## Ge5STe4 (R-3m)
HSE06 results
computed smallest direct gap: 0.449 eV

## Hf$_{3}$As$_{4}$ (I-43d, cubic)
PBEsol results
lowest optical phonon at the zone centre (negative if imaginary): 67.56 cm⁻¹

## V3Mo2Ru (P4/mmm)
LDA results
density of states within about 0.2 eV of the Fermi level: 0.716 states/eV per atom

## BaCa$_{5}$Ga$_{2}$O$_{2}$ (I4/mmm, tetragonal)
AM05 results
volume: 22.9 Å³/atom

## InGa3Sb4Se4 (Cm)
PET-OMAD-S+D3(BJ) (machine-learned potential) results
volume: 27.4 Å³/atom

## Nb2RuAg (P4/mmm)
LDA results
density of states within about 0.2 eV of the Fermi level: 0.792 states/eV per atom
mean Fermi velocity: 4.890 10⁵ m/s

## YSeF (P-6m2, hexagonal)
PBEsol results
mean electronic relative permittivity: 6.788
long-wavelength refractive index (mean over directions): 2.605

## Ga$_{4}$Te$_{3}$Se (P3m1, trigonal)
MACE-MPA-0+D3(BJ) (machine-learned potential) results
formation energy: -0.38 eV/atom

## MgLiVO4 (Cmcm), at 5 GPa
HSE06 results
computed band gap: 5.00 eV
experiment: MgLiVO4 (Cmcm) at ambient pressure: band gap = 3.43 eV (powder, UV-Vis diffuse reflectance)

## PtPdCu$_{6}$ (P4/mmm, tetragonal)
AM05 results
formation energy: -0.11 eV/atom

## HfPb$_{2}$GeO$_{8}$ (Cmm2, orthorhombic)
r2SCAN results
remark: without LO-TO splitting
highest zone-center phonon frequency: 754 cm-1

## W3Te4 (P63/m), on the lattice of Nb3Te4
r2SCAN results
remark: without LO-TO splitting
highest zone-center phonon frequency: 202 cm-1

## LaAu (Cmcm, orthorhombic), constrained to the LaNi lattice
r²SCAN+rVV10 results
density of states within about 0.2 eV of the Fermi level: 0.643 states/eV per atom
mean Fermi velocity: 4.944 10⁵ m/s

## MgHgZn$_{3}$S$_{3}$Te$_{2}$ (Cm, monoclinic)
MACE-MPA-0+D3(BJ) (machine-learned potential) results
lowest optical phonon at the zone centre (negative if imaginary): 31.05 cm⁻¹

## ScNbCo$_{4}$ (F-43m, cubic), biaxial ε$_{∥}$ = +1%, (110) plane
PBEsol results
volume: 12.6 Å³/atom

## Ta$_{2}$SiGe$_{3}$ (C2, monoclinic)
HSE06 results
computed band gap: 0.00 eV
experiment: TaGe1.5Si0.5 (alloy): band gap = 0 eV (metallic, no gap)

## CoSi$_{2}$ (I4/mcm, tetragonal)
r2SCAN results
lowest optical phonon at the zone centre (negative if imaginary): 179.5 cm⁻¹

## ZnSiO$_{3}$ ilmenite, -2.25% [1-100] uniaxial strain
PBEsol results
lowest optical phonon at the zone centre (negative if imaginary): 141.9 cm⁻¹

## NaGaSTe (Cc, monoclinic)
PET-MAD-S 1.6+D3(BJ) (machine-learned potential) results
volume: 26.8 Å³/atom

## AgPN$_{2}$ (I-42d, tetragonal)
GAM results
mean electron effective mass: 0.47 m_e

## Nb$_{9}$Fe$_{2}$Ru (C2/m, monoclinic), biaxial ε$_{∥}$ = +1%, (001) plane
PBEsol results
volume: 16.0 Å³/atom

## Ca4Ni (Pm-3m)
SCAN+rVV10 results
density of states within about 0.2 eV of the Fermi level: 0.669 states/eV per atom

## γ-CuI (F-43m)
PBEsol results
Poisson's ratio (Hill average): 0.352
longitudinal speed of sound in a polycrystal: 3.479 km/s
transverse speed of sound in a polycrystal: 1.662 km/s
elastic Debye temperature: 187.5 K
experiment: longitudinal speed of sound = 2.797 km/s (zincblende, single crystal, 300 K, Hill average of single-crystal constants, ultrasonic pulse), Debye temperature = 181 K (zincblende)

## AlBN$_{2}$ (P-4m2, tetragonal), under an applied pressure of 2.5 GPa
HSE06 results
computed band gap: 4.42 eV